Crystal & Space group & Case & Method & Remark & Result & expt. \\
\hline
Zr4AgCu & C2/m & +2.25% biaxial strain in the (010) plane & MACE-MPA-0 (machine-learned potential) & - & volume 21.0 A^3/atom & - \\
BiSbS₃ & - & 2D sheet & HSE06@PBE & doubtful & ionisation energy 6.35 eV & - \\
SnSiO₃ & R3̄, #148 & - & MACE-MPA-0 (machine-learned potential) & - & arithmetic mean of the Voigt and Reuss shear moduli 30.11 GPa; Hill-averaged Young's modulus 78.34 GPa; C11 213.5 GPa; C12 72.53 GPa; C13 17.98 GPa; C33 65.24 GPa & - \\
RuWO₅ & I4mm, #107 & at a pressure of 6 GPa & PBE & - & density of states within about 0.2 eV of the Fermi energy 0.555 states/eV per atom; spin polarisation near the Fermi level -17.18 %; largest on-site spin moment 0.514 μ_B & - \\
Mo5Si3 & P63/mcm & -1% uniaxial strain along [0001] & r2SCAN & - & density of states within about 0.4 eV of the Fermi energy 0.766 states/eV per atom; strain energy 1.751 meV/atom; uniaxial stress (+ tensile, − compressive) -3.600 GPa & - \\
CSi3 & Imm2 & - & RPBE & - & density of states within about 0.2 eV of the Fermi energy 0.110 states/eV per atom & - \\
alpha-caesium chloride & Pm3̄m, #221 & biaxially strained by +1% in the (001) plane & PBE & without LO-TO splitting & ω_max(Γ) 71 cm^-1 & CsCl (Pm-3m): highest zone-centre phonon = 101 cm⁻¹ (film, far-infrared transmission) \\
γ-indium(II) selenide & R3m, #160 & - & vdW-DF-cx & - & C33 35.01 GPa; C44 10.39 GPa; Poisson's ratio (Voigt–Reuss–Hill average) 0.276 & C33 = 36 GPa \\
arsenious sulfide & P1̄, #2 & under uniaxial strain of -0.75% in the [100] direction & HSE06@PBE & - & computed Eg 2.40 eV & unstrained As2S3 (amorphous): optical gap = 2.35 eV \\
tetragonal tungsten silicide & - & biaxially strained by -1% in the (001) plane & PET-OMat-S (machine-learned potential) & - & volume 13.5 A^3/atom & unstrained WSi2 (I4/mmm): volume = 13.48 Å³/atom (diffraction) \\
ScInO₃ & R3̄, #148 & - & WC & - & formation energy from the elements -2.62 eV atom⁻¹ & - \\
ordered Sc₀.₈In₀.₂N & Immm, #71 & - & PET-OMat-S+D3(BJ) (machine-learned potential) & - & lowest zone-center optical phonon frequency (negative if imaginary) 124.5 cm^-1 & - \\
HfNbO4 & I41/amd & - & PBE & - & volume 10.7 A^3/atom & - \\
Ag₃In₃Bi₂ & Pm, #6 & at a pressure of 3 GPa & r2SCAN & - & unit-cell edge length a 5.678 Å; b 4.576 Å; c lattice constant 7.283 Å; crystallographic density Dx 9.627 g/cm3; average distance from each atom to its closest neighbor 2.873 Å; minimum first-shell distance around Ag 2.801 Å & - \\
Na₂LaLuS₄ & C2/m, #12 & - & MACE-MPA-0 (machine-learned potential) & - & volume 24.0 A^3/atom & - \\
InAlCO & P3m1, #156 & biaxially strained by +2.4% in the (0001) plane & PBEsol & - & volume 14.0 A^3/atom & - \\
Ta₅P₆ & P6₃/mcm, #193 & - & LDA & doubtful: it includes the strain energy of another functional's geometry & formation energy from the elements -0.61 eV atom⁻¹ & - \\
ordered Ta₀.₄Nb₀.₆P & Amm2, #38 & - & r2SCAN & doubtful: it includes the strain energy of another functional's geometry & formation energy from the elements -1.06 eV atom⁻¹ & - \\
Ta2O5 & Cmmm & - & PBEsol & without LO-TO splitting & ω_max(Γ) 855 cm^-1 & - \\
purple gold (AuAl₂) & - & - & rSCAN & - & volume 18.2 A^3/atom & volume = 18.00 Å³/atom (diffraction) \\
Co & Im-3m & - & PBE & - & net magnetization 1.73 μB/atom & saturation moment per atom = 1.41 μB (bcc) \\
Al₃P₂As & P3m1, #156 & - & MACE-MPA-0 (machine-learned potential) & - & volume 21.5 A^3/atom & - \\
CsB₃C₅ & Amm2, #38 & - & WC & - & density of states within about 0.2 eV of the Fermi energy 0.184 states/eV per atom & - \\
In₃PAs₂ & P3m1, #156 & - & LDA & - & lowest zone-center optical phonon frequency (negative if imaginary) 40.08 cm^-1 & - \\